Simulation summary

formula  space group  case  experiment  functional  theoretical minimum vertical band gap [eV]
Mg3N2 (magnesium nitride)  R-3c  (11-20) slab, 10.8 Å film  bulk Mg3N2 (Ia-3): band gap = 2.8 eV  DFT-HSE06  1.365
MgAuBiTe3 (magnesium gold bismuth telluride)  P21/m  (110) slab, 7.8 Å film  -  DFT-HSE06  1.641